Q: What does rSCAN give for a (001) surface slab of Sc2SnO5 (approximately 10 Å thick, indexed in the ordered unit cell, with Se on the outermost O sites)?
A: The ionization potential is 5.71 eV.

Q: What does DFT (PBE) give for HfMoFe2Sb2 (R3m)?
A: The harmonic mean of the directional hole effective masses is 1.744 mₑ.

Q: What does DFT (PBE) give for CoPd (P-6m2)?
A: The density of electronic states g(E) within roughly 0.2 eV on either side of the Fermi level is 0.996 states/eV per atom, the Fermi-surface average of vF is 3.379 10⁵ m/s, the degree of spin polarisation around EF is -73.89 % and the maximum site-projected spin moment is 1.919 μB.
Measurements on Co0.5Pd0.5 (alloy, Fm-3m) find an ordered moment of 1.97 μB (for Co, magnetic diffuse neutron scattering).

Q: What does DFT (PBE) give for HfGeSi4N8 (Pm)?
A: The electron band mass is 0.64 mₑ.